DFT results

monoclinic NbMoS₄ (space group C2/m, #12), 2D sheet, 2 layers | PBE+D3(BJ) | work function 6.06 eV
rock-salt VC (space group Fm-3m, #225), (001) surface, 10.3 Å film | r2SCAN meta-GGA | work function 4.23 eV [expt.: VC (Fm-3m): work function 3.85 eV (298 K)]
tetragonal TiCoNiAl (space group P4mm, #99), (110) surface, 4.1 Å film | r2SCAN meta-GGA | work function 4.58 eV
rhombohedral CuCrS₂ (space group R3m, #160), (11-20) surface, 5.2 Å film | r2SCAN meta-GGA | work function 5.20 eV
NbSe₂, 2D sheet | DFT (PBE) | work function 5.50 eV
orthorhombic Ag₂PdSn (space group Pmmn, #59), (001) surface, 10.3 Å film | DFT (PBE) | work function 4.44 eV
orthorhombic PdNiGe₂ (space group Pmn2₁, #31), (100) surface, 7.1 Å film | DFT (PBE) | work function 4.43 eV
NbWSe₄, Bi(Nb) in a sheet, 16.7% Bi | DFT (PBEsol) (remark: doubtful) | work function 5.39 eV
monoclinic NiCu₄ (space group C2/m, #12), (001) surface, 5.4 Å film | DFT (PBE) | work function 4.49 eV
hexagonal TiNbInC (space group P-6m2, #187), (11-20) surface, 6.3 Å film | DFT (PBEsol) | work function 3.70 eV
trigonal Pt₂Se₃Te (space group P3m1, #156), 2D sheet, 3 layers | DFT (PBE) (remark: doubtful) | work function 5.05 eV
tetragonal TaAs (space group I4₁md, #109), (100) surface, 8.6 Å film | DFT (PBEsol) | work function 4.83 eV
monoclinic Fe₂SSe (space group P2₁/m, #11), 2D sheet, 2 layers | DFT-LDA (remark: doubtful) | work function 4.87 eV
hexagonal close-packed Al, (10-10) surface, 9.8 Å film | r2SCAN meta-GGA | work function 4.07 eV [expt.: Al (fcc, Fm-3m): work function 4.2 eV (photoelectric)]
tetragonal BaNi₂AsP (space group I4mm, #107), (100) surface, 7.9 Å film | WC | work function 3.67 eV
monoclinic W₂Mo₃ (space group C2/m, #12), (100) surface, 12.9 Å film | DFT-LDA | work function 4.43 eV
fcc Pd, (111) surface, 4.5 Å film | DFT (PBE) | work function 5.24 eV [expt.: work function 5.55 eV ((111) face)]
hexagonal Ti₂PBr (space group P-6m2, #187), (11-20) surface, 5.1 Å film | vdW-DF2 | work function 4.36 eV
TaN, (10-10) film, about 8 Å thick | DFT (PBEsol) | work function 4.41 eV
fluorite-type PtAl2 (space group Fm-3m), (110) surface, 10.5 Å film | PW91 | work function 4.52 eV
NaZn2Ga2 (space group I4/mmm), (100) surface, 4.0 Å film | DFT-LDA | work function 3.91 eV
L10 TiAl, (101) surface, 13.9 Å film | DFT (PBEsol) | work function 4.35 eV
trigonal HfTi₂N₃ (space group P-3m1, #164), (10-10) surface, 5.3 Å film | DFT-LDA | work function 3.92 eV
B20 NiSi, (001) surface, 6.8 Å film | DFT (PBEsol) | work function 4.68 eV [expt.: NiSi (Pnma): work function 4.82 eV]
tetragonal LaNiBP (space group P4/nmm, #129), (100) surface, 12.1 Å film | optB86b-vdW | work function 3.55 eV
hexagonal TiNbN₂ (space group P-6m2, #187), (11-20) surface, 8.9 Å film | DFT (PBE) | work function 3.90 eV
TiSi, (110) film, about 7 Å thick, with B for the outermost Si | DFT (PBE) | work function 4.18 eV
orthorhombic Ag₂CuAl₂ (space group Immm, #71), (010) surface, 5.9 Å film | r2SCAN meta-GGA | work function 4.34 eV
NiCo2SiGe (space group P-6m2), (11-20) surface, 7.6 Å film | vdW-DF | work function 4.59 eV
CoFe (space group P-6m2), (11-20) surface, 4.8 Å film | DFT (PBEsol) | work function 4.19 eV
MgCuAl₂, thin film exposing the (001) face, about 14 Å thick | DFT (PBE) | work function 4.26 eV
MnZnTe₂, thin film exposing the (10-10) face, about 11 Å thick, with Se for the outermost Te | DFT (PBE) | work function 4.95 eV